Simulation summary

| Crystal | Space group | Case | lab value | Functional | Remark | Result |
|---|---|---|---|---|---|---|
| AlTaO4 | Cmmm | - | AlTaO4 (C2/m): volume 11.73 Å³/atom (diffraction) | PET-OMAD-S (machine-learned potential) | - | V/N 10.3 Å³ per atom |
| TiHfS$_4$ | P-3m1, #164 | +2% biaxial strain in the (0001) plane, other dimensions held | - | r2SCAN+D3(BJ) | - | average nearest-neighbor distance 2.496 angstrom; shortest center-to-vertex distance in the Hf coordination polyhedron 2.529 angstrom; largest Hf–ligand distance in the first coordination shell 2.529 angstrom |
| AuAg3 | Pmmn | - | - | revPBE+D3(BJ) | - | electronic density of states near the Fermi level (within about 0.2 eV) 0.237 states/eV per atom |
| Mo$_2$HfN$_3$ | C2/m, #12 | - | - | PET-OMat-S (machine-learned potential) | - | lowest optical phonon frequency at Γ (imaginary shown as negative) 116.8 cm^-1 |
| normal spinel magnesium gallate | - | -2% biaxial strain in the (001) plane | - | DFT-PBE | - | electron effective mass 0.27 m_e |
| HfSiC$_2$ | P3m1, #156 | - | - | DFT-PBEsol | - | electron effective mass 0.58 m_e |
| Mo$_4$Te$_3$ | R-3m, #166 | +1.6% biaxial strain in the (0001) plane | - | DFT-PBE | - | unit cell dimension a 3.360 angstrom; c 44.20 angstrom; calculated density 8.836 g/cm³; average nearest-neighbor distance 2.673 angstrom; shortest center-to-vertex distance in the Te coordination polyhedron 2.717 angstrom; largest Te–ligand distance in the first coordination shell 3.360 angstrom |
| Sn$_5$CuO$_6$ | Cm, #8 | - | - | MACE-MPA-0 (machine-learned potential) | - | polycrystalline shear modulus in the Voigt-Reuss-Hill approximation 9.74 GPa; VRH Young's modulus 26.19 GPa; Hill-averaged Poisson ratio 0.344; longitudinal sound velocity v$_l$ (polycrystalline) 2.793 km/s; polycrystalline transverse sound velocity 1.362 km/s; Debye characteristic temperature from elastic data 168.3 K |
| CsCl-type AuMg | - | - | - | DFT-PBE | without LO-TO splitting | highest Γ-point phonon frequency 189 cm^-1 |
| CdAg$_3$ | P6$_3$/mmc, #194 | - | - | DFT-PBE | - | V/N 18.5 Å³ per atom |
| Ga2AsP | Cm | -2% uniaxial strain along [001] | - | GFN1-xTB (tight binding) | - | V/N 22.9 Å³ per atom |
| Cd2Zn2S3Se | R3m | - | - | r2SCAN+D3(BJ) | - | computed E$_{gap}$ 0.97 eV |
| half-Heusler PtMgSb | F-43m, #216 | - | - | DFT-PBEsol | - | V/N 20.6 Å³ per atom |
| tetragonal lead titanate | - | - | formation enthalpy -2.4847 eV/atom (macedonite, 298.15 K) | DFT-r2SCAN | - | ΔH$_f$ -2.55 eV/atom |
| tetrataenite (FeNi) | - | +1% biaxial strain in the (110) plane | - | DFT-PBEsol | - | perpendicular strain ε$_⊥$ along the (110) normal -1.315 % |
| WMoN$_2$ | P4/mmm, #123 | at 2.5 GPa | - | DFT-r2SCAN | - | electronic density of states near the Fermi level (within about 0.2 eV) 0.703 states/eV per atom |